DFT results

When LiMg (space group P-6m2, #187) is calculated with PET-OMAD-S (machine-learned potential) (remark: without LO-TO splitting), the highest-frequency Γ mode without LO–TO splitting is 312 cm^-1.

When CoCuAl2 (space group Fm-3m) is calculated with r2SCAN meta-GGA (remark: without LO-TO splitting), the highest-frequency Γ mode without LO–TO splitting is 337 cm^-1.

We ran DFT-LDA on LiPtIn2 (space group Fm-3m) (remark: without LO-TO splitting) and found that its highest-frequency Γ mode without LO–TO splitting is 305 cm^-1.

We ran GGA-PBEsol on niccolite (NiAs) (remark: without LO-TO splitting) and found that its highest-frequency Γ mode without LO–TO splitting is 297 cm^-1.

We ran GFN1-xTB (tight binding) on α-Sn (space group Fd-3m) (-1% uniaxial strain along [111]) (remark: without LO-TO splitting) and found that its highest-frequency Γ mode without LO–TO splitting is 216 cm^-1. When Sn (alpha-Sn, diamond structure, Fd-3m) is measured, the highest zone-centre phonon is 197 cm⁻¹ (film, Raman spectroscopy).

When hexagonal NbB2 (+0.5% [0001] uniaxial strain) is calculated with r2SCAN meta-GGA (remark: without LO-TO splitting), the highest-frequency Γ mode without LO–TO splitting is 800 cm^-1.

When BeZnS2 (space group R3m) is calculated with GGA-PBEsol (remark: without LO-TO splitting), the highest-frequency Γ mode without LO–TO splitting is 574 cm^-1.

We ran GGA-PBEsol on Pt2Ga3 (space group P-3m1, #164) (remark: without LO-TO splitting) and found that its highest-frequency Γ mode without LO–TO splitting is 223 cm^-1.

When A15 V3Ir (space group Pm-3n, #223) is calculated with PET-OMAD-S (machine-learned potential) (remark: without LO-TO splitting), the highest-frequency Γ mode without LO–TO splitting is 314 cm^-1.

When NbWMo2 (space group Fm-3m, #225) is calculated with r2SCAN meta-GGA (remark: without LO-TO splitting), the highest-frequency Γ mode without LO–TO splitting is 252 cm^-1.

We ran GGA-PBEsol on rhombohedral YOF (space group R-3m) (at 5 GPa) (remark: without LO-TO splitting) and found that its highest-frequency Γ mode without LO–TO splitting is 500 cm^-1.

We ran GGA-PBEsol on fluorite CdF2 (space group Fm-3m) (at 5 GPa) (remark: without LO-TO splitting) and found that its highest-frequency Γ mode without LO–TO splitting is 328 cm^-1. In the lab, CdF2 (Fm-3m) at ambient pressure shows a highest zone-centre phonon of 315 cm⁻¹ (300 K, Raman scattering).